Calculated properties

## SnSi₅C₆ in P31m
evGW0@r2SCAN results
calculated E_gap: 3.20 eV

## Al₂B₂P₃Sb in R3m
GGA-PBEsol results
lowest zone-center optical phonon frequency (negative if imaginary): 74.84 cm^-1

## CaTe in P6₃/mmc, at a pressure of 1.5 GPa
MGGAC results
calculated E_gap: 2.47 eV
lab value: CaTe (Fm-3m) at ambient pressure: optical gap 4.1 eV

## pyrite-type RuO₂
MACE-MPA-0 (machine-learned potential) results
ΔEf: -1.06 eV atom⁻¹
lab value: RuO2 (P42/mnm): formation enthalpy -313.5 kJ/mol (298.15 K, solid-electrolyte emf with measured heat capacities)

## TaHfW₄Mo₂ in P-4m2
PET-MAD-S 1.6 (machine-learned potential) results
lowest zone-center optical phonon frequency (negative if imaginary): 105.9 cm^-1

## YCo₂Si₂ in I4/mmm, constrained to the YAu₂Si₂ lattice
GGA-PBEsol results
⟨ρλ⟩ (orientational average): 12.24 10⁻¹⁶ Ω m²
product of resistivity and electron mean free path in the ab plane: 13.12 10⁻¹⁶ Ω m²
product of resistivity and electron mean free path along the c direction: 10.78 10⁻¹⁶ Ω m²

## ordered HfS₀.₅Se₁.₅ in P-3m1
r2SCAN+rVV10 results
lowest zone-center optical phonon frequency (negative if imaginary): 58.11 cm^-1

## Sc₂RuCd₂ in I4/mmm
TM results
density of states N(E) averaged over approximately EF ± 0.2 eV: 0.388 states/eV per atom

## RbBeSb in P-6m2
HSE06 results
ΔEf: -0.28 eV atom⁻¹

## Mo5RuPtAl in Pmm2
PET-OMat-S (machine-learned potential) results
incompressibility: 233 GPa

## Hf₂MoAu in P4/mmm
AM05 results
cell volume per atom: 18.1 Å^3/atom

## In₃Ga₂B₂P₇ in R3m
GFN1-xTB (tight binding) results
cell volume per atom: 21.1 Å^3/atom

## LaCu₂Al in R-3m
LAK results
cell volume per atom: 20.8 Å^3/atom

## In₂AlGaB₂P₆ in P1
TASK results
directional harmonic mean hole mass ⟨1/mh*⟩⁻¹: 0.280 m_0

## CuAlS2 in P-4m2
MS-B86bl results
cell volume per atom: 18.6 Å^3/atom
lab value: CuAlS2 (I-42d): volume 18.38 Å³/atom (diffraction)

## A15 Nb₃Sn, under uniaxial strain of +1% in the [111] direction
GGA-PBEsol results
density of states N(E) averaged over approximately EF ± 0.2 eV: 1.451 states/eV per atom
energy difference ΔE with respect to the unstrained lattice: 0.588 meV per atom
applied uniaxial stress (σ > 0 for tension): 0.884 GPa

## Cd4SSe3 in Cm
MACE-MPA-0 (machine-learned potential) results
ΔEf: -0.64 eV atom⁻¹

## CaAuGa6 in P4/mmm
MACE-MPA-0 (machine-learned potential) results
elastic constant C44: 24.57 GPa
isotropic Poisson ratio (VRH): 0.347
longitudinal wave speed cL in a polycrystal: 3.433 km s⁻¹
isotropic aggregate VS: 1.663 km s⁻¹
Debye temperature from elastic wave velocities: 203.2 K

## HfPdGa2 in P4/mmm
HISS results
cell volume per atom: 16.4 Å^3/atom

## MgTiIrZn in F-43m
PBEsol+DMFT results
highest long-lived on-site d-electron moment in the paramagnetic (PM) phase: 0.213 μ_B
maximum equal-time d-shell moment: 1.656 μ_B
ratio of the quasiparticle effective mass to the band mass: 1.135

## SrMgAl₄ in P6/mmm
rVV10 results
ΔEf: -0.15 eV atom⁻¹

## CsK₂Au₃ in P4/mmm, constrained to the CsRb₂Au₃ lattice
HSE06 results
calculated E_gap: 0.30 eV

## Ba₂TiTaO₆ in Fm-3m
GGA-PBEsol results
cell volume per atom: 13.0 Å^3/atom

## Sn₃Ge₈Pb in P3m1, biaxially strained by -2.25% in the (11-20) plane
rev-vdW-DF2 results
lowest zone-center optical phonon frequency (negative if imaginary): 21.25 cm^-1